Compound & Symmetry & Functional & B$_0$ [GPa] & lab value \\
\hline
NaGaW2O8 & C2/c & r²SCAN+U & 129 & - \\
rhombohedral TiSn(BO$_3$)$_2$ & #148 & r2SCAN & 121 & - \\
kesterite CZSiS & #82 & r²SCAN+rVV10 & 91 & - \\
monoclinic Bi$_2$CoMnO$_6$ & #15 & r²SCAN+U & 131 & - \\
hexagonal SrPtCd$_4$ & #187 & r2SCAN & 65 & - \\
Ba2MgO3 & C2/c & r2SCAN & 78 & - \\
orthorhombic lithium nickel phosphate & #62 & r²SCAN+U & 111 & bulk modulus = 94 GPa (powder, synchrotron XRD in a diamond anvil cell to 39.7 GPa) \\
Bi2Fe2In2O9 & Pbam & r²SCAN+U & 73 & - \\
tetragonal Zr$_2$TaC$_3$ & #139 & r2SCAN & 263 & - \\
trigonal HgPt$_2$Te$_3$ & #164 & r²SCAN+rVV10 & 60 & - \\
Sc2NbN3 & P-3m1 & r2SCAN & 250 & - \\
monoclinic Mn$_3$OF$_5$ & #12 & r²SCAN+U & 101 & - \\
orthorhombic BaAg$_4$Se$_3$ & #63 & r²SCAN+rVV10 & 53 & - \\
Sc4AsS2 & Cmcm & r2SCAN & 98 & - \\
orthorhombic As$_2$SO$_6$ & #18 & r²SCAN+D4 & 26 & - \\
monoclinic SrCa$_5$O$_6$ & #12 & r2SCAN & 112 & - \\